DFT results

DFT (PBEsol) predicts that AgHf₂ (I4/mmm) has a volume of 20.0 Å³/atom. rev-vdW-DF2 predicts that L12 Rh₃Ta (Pm-3m) (remark: without LO-TO splitting) has a highest zone-center phonon frequency of 228 cm-1. r2SCAN meta-GGA predicts that ScMg₃ (P6₃/mmc) has a density of 1.907 g/cm³, a mean distance to the nearest neighbour of 2.937 Å, a lattice constant a of 5.102 Å, a lattice constant c of 9.104 Å and a mean distance from the Sc site to its 11 nearest neighbours of 3.159 Å. DFT (PBEsol) predicts that Al2S3 (R3) (remark: doubtful) has a mean electron effective mass of 0.45 m_e. DFT (PBEsol) predicts that Zn₂Cu₃O₅ (R-3m) has a density of states within about 0.2 eV of the Fermi level of 0.586 states/eV per atom, a spin polarisation near the Fermi level of -45.07 % and a largest spin moment on one atom of 0.517 μB. DFT (PBE) gives VHfN₂ (P-3m1) a net magnetic moment of 0.30 μB/atom. DFT (PBEsol) predicts that karrooite (Ti₂MgO₅) (Cmcm) has a volume of 11.4 Å³/atom. When it is measured, the volume is 11.37 Å³/atom (diffraction). r2SCAN+rVV10 predicts that TiTaC2 (P4/mmm) has a volume of 10.6 Å³/atom.